{"compound": "orthorhombic BaZnF4", "space_group": "Cmcm, orthorhombic", "method": "RS-DDH", "calculated minimum direct band gap [eV]": 9.265}
{"compound": "KN3", "space_group": "R-3m", "system": "+6.75% shear strain between [1-100] and [11-20]", "method": "DFT-PBEsol", "calculated minimum direct band gap [eV]": 4.428}
{"compound": "monoclinic Ga3AlN3Sb", "space_group": "Cm, monoclinic", "system": "on the lattice of In3AlN3Sb", "method": "DFT-HSE06", "remark": "doubtful", "calculated minimum direct band gap [eV]": 0.481}
{"compound": "TiGe2C3", "space_group": "P63mc", "system": "on the lattice of TiSi2C3", "method": "DD-r2SCANH", "calculated minimum direct band gap [eV]": 2.437}
{"compound": "cubic YRhTe", "space_group": "F-43m, cubic", "system": "-0.8% biaxial strain in the (111) plane", "method": "TM", "calculated minimum direct band gap [eV]": 0.564}
{"compound": "2H-GaS", "system": "+2.25% shear strain between [1-100] and [11-20]", "method": "HSE06+D3", "calculated minimum direct band gap [eV]": 2.804, "energy difference ΔE with respect to the unstrained lattice [meV per atom]": 1.543, "τ [GPa]": 1.009, "measured": "unstrained GaS (P63/mmc): smallest direct gap 3.05 eV"}
{"compound": "B4PAs2Sb", "space_group": "Pmm2", "method": "DFT-HSE06", "calculated minimum direct band gap [eV]": 1.458}
{"compound": "trigonal MgZn5S3Se3", "space_group": "P3m1, trigonal", "system": "-1.2% biaxial strain in the (0001) plane", "method": "DFT-HSE06", "calculated minimum direct band gap [eV]": 2.801}
{"compound": "trigonal CdZn4Te5", "space_group": "P3m1, trigonal", "method": "AM05", "calculated minimum direct band gap [eV]": 0.840}
{"compound": "orthorhombic InAl2NAs2", "space_group": "Imm2, orthorhombic", "method": "DFT-HSE06", "calculated minimum direct band gap [eV]": 0.825}
{"compound": "rhombohedral Li3CuCl4", "space_group": "R3m, rhombohedral", "method": "r2SCAN+SOC", "calculated minimum direct band gap [eV]": 2.176}
{"compound": "Al2PSb", "space_group": "Cm", "method": "DFT-HSE06", "calculated minimum direct band gap [eV]": 1.522}